First-principles data

When empressite (AgTe) is calculated with DFT (PBE), the a is 20.10 Å, the lattice constant b is 8.996 Å, the c-axis lattice parameter is 4.840 Å, the D_calc is 7.149 g/cm^3, the average nearest-neighbor distance ⟨d_NN⟩ is 2.813 Å and the closest interatomic contact involving silver is 2.800 Å. In experiments on it, a = 20.1, b = 8.882, c = 4.614 Å (diffraction, on the paper's own axes) and the density is 7.58 g/cm³ (empressite, from X-ray cell). When VCo₂Li₃O₆ in C2/m, no. 12 is calculated with DFT (PBEsol), the a is 14.73 Å, the lattice constant b is 2.831 Å, the c-axis lattice parameter is 4.978 Å, the D_calc is 4.842 g/cm^3, the average nearest-neighbor distance ⟨d_NN⟩ is 1.963 Å and the lattice angle β of the conventional cell is 109.3 deg.